DFT results

Experiment gives O2Si (P42/mnm) an optical gap of 8.75 eV (single crystal, 290 K, optical absorption threshold). alpha-cristobalite O2Si (space group No. 92) was studied in HSE06@PBE, where its calculated E_g^dir equals 7.408 eV.